crystal, space group, observed, theory, result
intermetallic Rh3In2Ga, "Cmmm, #65", -, r2SCAN meta-GGA, PDOS(E_F) of rhodium 4d orbitals per eV per atom of Rh 0.40; PDOS(E_F) of indium 5s orbitals per eV per atom of In 0.021; PDOS(E_F) of indium 5p orbitals per eV per atom of In 0.17; PDOS(E_F) of gallium 4s orbitals per eV per atom of Ga 0.033; PDOS(E_F) of gallium 4p orbitals per eV per atom of Ga 0.14
strontium iron fluoride (SrFeF5), "Cm, #8", -, HSE06 hybrid DFT, calculated E_g^dir 5.11 eV
strontium indium molybdenum oxide (Sr2InMoO6), "P2_1/c, #14", -, HSE06 hybrid DFT, largest unsigned sphere-projected magnetic moment among molybdenum sites 0.51 Bohr magnetons
Ba4Zn3, R-3m, -, r2SCAN meta-GGA, d(log moment)/d(log volume) 2.02; B 17.6 GPa
RbLaCu2As2, P-3m1, -, r2SCAN meta-GGA, ΔH_f -0.8 eV/atom
potassium silver fluoride (KAg2F4), "C2/c, #15", -, HSE06 hybrid DFT, calculated bandgap 1.7 eV
barium zinc tungsten oxide (Ba3ZnW2O9), "C2, #5", -, r²SCAN+U, effective mass of electrons along the crystallographic b axis 0.63 m_0; electron effective mass along a direction 23° from [101] 7.6 m_0
Ca5Mg2Al, Pbam, -, r2SCAN meta-GGA, magnitude of the Al quadrupole coupling constant 4.98 MHz; frequency of the uppermost Al NQR line 1.49 MHz
β-Ca2SiO4, P21/c, bulk modulus 103 GPa (powder), r2SCAN meta-GGA, slope of E_g versus pressure 71.7 meV/GPa; calculated bandgap volume deformation potential α_V -7.81 eV; calculated derivative of the smallest direct gap with respect to ln V -7.81 eV; B 109 GPa
La3Mg5, Cmmm, -, r2SCAN meta-GGA, bandwidth of hyperbolic dispersion 0.00 eV; avg. Im ε_inter for λ from 800 to 2500 nm 40
calcium indium gallium fluoride (CaInGaF6), "P312, #149", -, r2SCAN meta-GGA, magnitude of the In quadrupole coupling constant 24.0 MHz; frequency of the uppermost In NQR line 4.00 MHz; zz component of the Ga electric-field-gradient tensor in its principal axis system 0.74 ×10²¹ V/m²; EFG asymmetry parameter η at the Ga site 0.00; magnitude of the Ga quadrupole coupling constant 3.06 MHz; frequency of the uppermost Ga NQR line 1.53 MHz
intermetallic NbV2Al, "P4/mmm, #123", -, r2SCAN meta-GGA, distance between the nearest niobium and vanadium atoms 2.71 angstrom; distance between the nearest vanadium and aluminum atoms 2.75 angstrom
rubidium lithium zinc oxide (RbLiZn3O4), "Cm, #8", -, r2SCAN meta-GGA, electron DOS effective mass 0.32 m_0; effective density of states in the conduction band at 300 K 4.5e+18 cm⁻³; E_CB2 − E_CB1 4.02 eV; hole effective mass 2.1 m_0; hole density-of-states effective mass 3.3 m_0; N_v at 300 K 1.5e+20 cm⁻³
calcium uranium oxide (CaU2O6), "Immm, #71", -, r²SCAN+U, ΔH_f -3.5 eV/atom
In4SeS3, "Pmn2_1, #31", -, r²SCAN+rVV10, a-axis hole effective mass 0.73 m_0; hole effective mass along [010] 1.0 m_0; hole effective mass along [001] 2.6 m_0
intermetallic Ba2Sr3In4, "P-3m1, #164", -, r2SCAN meta-GGA, stiffness matrix element C11 46.0 GPa; stiffness matrix element C12 19.8 GPa; stiffness matrix element C13 13.3 GPa; stiffness matrix element C33 30.7 GPa; stiffness matrix element C44 9.3 GPa; stiffness matrix element C14 7.1 GPa
NiLa2GeO6, "P2_1/c, #14", -, r²SCAN+U, AFM ordering temperature (T_N) 10 K; T_ord (mean field) 21 K; Curie–Weiss temperature -50 K; magnon bandwidth W 9.4 meV; maximum magnon propagation speed 5.6 km/s
magnesium scandium aluminum sulfide (MgScAlS4), "Imma, #74", -, r2SCAN meta-GGA, average Bader charge of Mg 1.71 e; average Bader charge of Sc 1.90 e; average Bader charge of Al 2.35 e; average Bader charge of S -1.49 e
intermetallic YZn2In, "Pmma, #51", -, r2SCAN meta-GGA, "per-atom electron population of the occupied Y(4d) states 2.5; yttrium 4d band centre (filled states only, Fermi level at zero) -2.30 eV; per-atom electron population of the occupied Zn(3d) states 10; zinc 3d band centre (filled states only, Fermi level at zero) -7.99 eV; per-atom electron population of the occupied In(5s) states 1.3; indium 5s band centre (filled states only, Fermi level at zero) -6.11 eV"
SrC2O4·H2O, "P-1, #2", -, r2SCAN meta-GGA, stiffness matrix element C45 6.7 GPa; stiffness matrix element C46 0.9 GPa; stiffness matrix element C56 4.5 GPa
intermetallic Mg5Al, "P-62m, #189", -, r2SCAN meta-GGA, volume-normalized absorption cross section of a small nanosphere in water (400–700 nm) 4.6 μm²/μm³; volume-normalized absorption cross section of a small nanosphere in water (700–1350 nm) 1.2 μm²/μm³
intermetallic Mg5In6Al, "Immm, #71", -, r2SCAN meta-GGA, absorptive part of the interband relative permittivity at 3 eV 5.9; absorptive part of the interband relative permittivity at 5 eV 1.1
MgZn2As2O8, "P2_1/c, #14", -, r2SCAN meta-GGA, magnitude of the Zn quadrupole coupling constant 11.4 MHz; frequency of the uppermost Zn NQR line 3.22 MHz; zz component of the As electric-field-gradient tensor in its principal axis system -3.00 ×10²¹ V/m²; EFG asymmetry parameter η at the As site 0.68; magnitude of the As quadrupole coupling constant 22.6 MHz; frequency of the uppermost As NQR line 12.1 MHz
strontium bismuth iron oxide (SrBi2FeO6), "R3, #146", -, r²SCAN+U, saturation magnetic polarisation J_s 0.32 T